crystal; symmetry; system; theory; remark; result; experiment
Cd3ZnS2Te2; Pm; -; HSE06; -; "computed maximum gap around the Fermi energy 1.393 eV; computed E_gap (HOMO-LUMO) 1.393 eV"; -
Al1 As1 Ga1 P1; Pmm2, no. 25; cadmium dopant on an aluminum site (Cd_Al), on 1 of 8 sublattice sites; vdW-DF; -; "computed maximum gap around the Fermi energy 1.284 eV; computed E_gap (HOMO-LUMO) 0.000 eV"; -
Ca2 Mg1 S3; P3̄m1, no. 164; lithium dopant on a magnesium site (Li_Mg), on 1 of 4 sublattice sites; HSE06; -; "computed maximum gap around the Fermi energy 3.531 eV; computed E_gap (HOMO-LUMO) 0.000 eV"; -
Al6Ge5; R-3c; -; rev-vdW-DF2; -; "computed maximum gap around the Fermi energy 0.407 eV; computed E_gap (HOMO-LUMO) 0.407 eV"; -
Mg2Cd4Se5Te; P3m1; Be substituting for Mg (next to 3 Se and 1 Te), 1 in 8; PBE0; -; "computed maximum gap around the Fermi energy 1.797 eV; computed E_gap (HOMO-LUMO) 1.797 eV"; -
Cd5 Se1 Te4; Cm, no. 8; sulfur dopant on a tellurium site (S_Te) (site 2 of 2), on 1 of 12 sublattice sites; r2SCAN; -; "computed maximum gap around the Fermi energy 1.002 eV; computed E_gap (HOMO-LUMO) 1.002 eV"; undoped Cd5 Se1 Te4 (alloy, F-43m): band gap 1.43 eV (photoluminescence)
Br2 Cd1 Cl2 Rb2; I4/mmm, no. 139; tellurium dopant on a bromine site (Te_Br), on 1 of 10 sublattice sites; r2SCAN; -; "computed maximum gap around the Fermi energy 2.059 eV; computed E_gap (HOMO-LUMO) 0.000 eV"; -
Hg1 S3 Te1 Zn3; Cm, no. 8; neutral mercury-site vacancy (V_Hg), 32-atom host supercell; HSE06; doubtful; "computed maximum gap around the Fermi energy 0.349 eV; total magnetic moment per cell 0.000 Bohr magnetons; max. atomic spin moment ms 0.078 Bohr magnetons"; -
kesterite-type MgCu₂SnSe₄; -; -; r²SCAN+rVV10; doubtful; computed maximum gap around the Fermi energy 0.273 eV; -
Cl1 H1 Lu1; -; oxygen dopant on a hydrogen site (O_H) in a sheet, on 1 of 8 sublattice sites; HSE06; -; "computed maximum gap around the Fermi energy 3.345 eV; computed E_gap (HOMO-LUMO) 0.000 eV"; -
Cs2 I5 S1 Ta1; I4mm, no. 107; bromine dopant on a sulfur site (Br_S), on 1 of 4 sublattice sites; HSE06; doubtful; computed maximum gap around the Fermi energy 1.013 eV; -
CaMgGa2; Fm-3m; -; PBE0; -; "computed maximum gap around the Fermi energy 0.499 eV; computed E_gap (HOMO-LUMO) 0.499 eV"; -
Mg3 Nb6 O11; P3̄m1, no. 164; cobalt dopant on a niobium site (Co_Nb), on 1 of 12 sublattice sites; DD-r²SCANH; -; "computed maximum gap around the Fermi energy 1.076 eV; computed E_gap (HOMO-LUMO) 1.076 eV; total magnetic moment per cell 2 Bohr magnetons; max. atomic spin moment ms 2.214 Bohr magnetons"; -
alpha-Mg₂C₃; -; gold dopant on a magnesium site (Au_Mg), on 1 of 12 sublattice sites; HSE06; -; "computed maximum gap around the Fermi energy 1.313 eV; computed E_gap (HOMO-LUMO) 0.294 eV; total magnetic moment per cell 1 Bohr magnetons; max. atomic spin moment ms 0.126 Bohr magnetons"; -
In2 S4 Te1; I4/m, no. 87; neutral sulfur-site vacancy (V_S), 28-atom host supercell; HSE06; -; "computed maximum gap around the Fermi energy 2.125 eV; computed E_gap (HOMO-LUMO) 2.125 eV"; -
stannite-type Cu₂CdGeTe₄; -; selenium dopant on a cadmium site (Se_Cd), on 1 of 4 sublattice sites; r2SCAN; -; "computed maximum gap around the Fermi energy 0.304 eV; computed E_gap (HOMO-LUMO) 0.304 eV"; -